Computed values

When the (110) face of chalcopyrite BeGeN2 (7.4 Å film) is calculated with HSE12, the computed energy band gap is 3.57 eV. In the lab, bulk BeGeN2 (Pmc21) shows a band gap of 4.9 eV (powder, diffuse reflectance).
We ran LDA on a (110)-oriented slab of cesium thallium manganese chloride (Cs2TlMnCl6) (about 8 Å thick (on the ordered crystal's own axes)) and found that its net spin moment is 0.40 μ_B/atom.
When a neutral gallium monovacancy (V_Ga) in Sc2NiGa intermetallic (P4/mmm) (32-atom cell, from the pure elements) is calculated with r2SCAN+rVV10, the energy of formation is 1.80 eV.
When a neutral francium monovacancy (V_Fr) in francium silver indium chloride (Fr2AgInCl6) (Fm-3m) (40-atom cell) is calculated with HSE06 (remark: doubtful), the total magnetic moment per cell is 1 Bohr magnetons.
When the (001) face of lead tin telluride (Pb4SnTe5) (I4/mmm) (16.0 Å film) is calculated with HSE06, the ionization potential is 4.55 eV.
We ran PET-OMAD-S+D3(BJ) (machine-learned potential) on a sheet of SbAsTe3 (Pnma) (2 layers) and found that its cleaving energy is 0.85 J m-2.
When YHf4Ru5 intermetallic (P4/mmm) is calculated with PET-MAD-S 1.6 (machine-learned potential), the formation energy is -0.79 eV/atom.
When the neutral oxygen interstitial (O_i) in Pt7Ni intermetallic (Fm-3m) (32-atom cell, from the pure elements) is calculated with PBEsol, the energy of formation is 1.13 eV.
When the (11-20) face of TiNbMo4Ru2 intermetallic (R-3m) (4.4 Å film) is calculated with PET-MAD-S 1.6 (machine-learned potential), the surface energy γ is 2.48 J m-2.
When Sb3AsS6 (P2_1/m) is calculated with SevenNet-l3i5+D3(BJ) (machine-learned potential) (remark: without LO-TO splitting), the highest phonon wavenumber at q = 0 (without LO–TO splitting) is 335 cm⁻¹.
When Sb substituting for Bi (site 1 of 2) in a sheet of SnGeBi4Te8 (25% Sb) is calculated with r2SCAN, the ionization potential is 5.07 eV.
When the (11-20) surface of Ga4BP5 (R3m) (3.7 Å film) is calculated with PBEsol, the computed energy band gap is 1.64 eV.
When the (100) surface of YCu2Zn (Pnma) (3.4 Å film) is calculated with MACE-MPA-0 (machine-learned potential), the surface energy γ is 1.31 J m-2.
When antimony replacing sulfur (Sb_S) (site 2 of 4) in Hf3SnS4Se4 (P3m1) (1 in 12) is calculated with r2SCAN+D3(BJ), the substitution energy is 3.56 eV.
When K3RbCdP2 (R3m) is calculated with PBEsol, the longitudinal sound velocity vl (polycrystalline) is 3.367 km s⁻¹, the shear sound speed (polycrystalline) is 1.808 km s⁻¹ and the Debye temperature derived from elastic moduli is 181.7 K.
When NbVGe2Sb2 (P4mm) is calculated with LDA, the density of electronic states g(E) within roughly 0.4 eV on either side of the Fermi level is 0.382 states/eV per atom.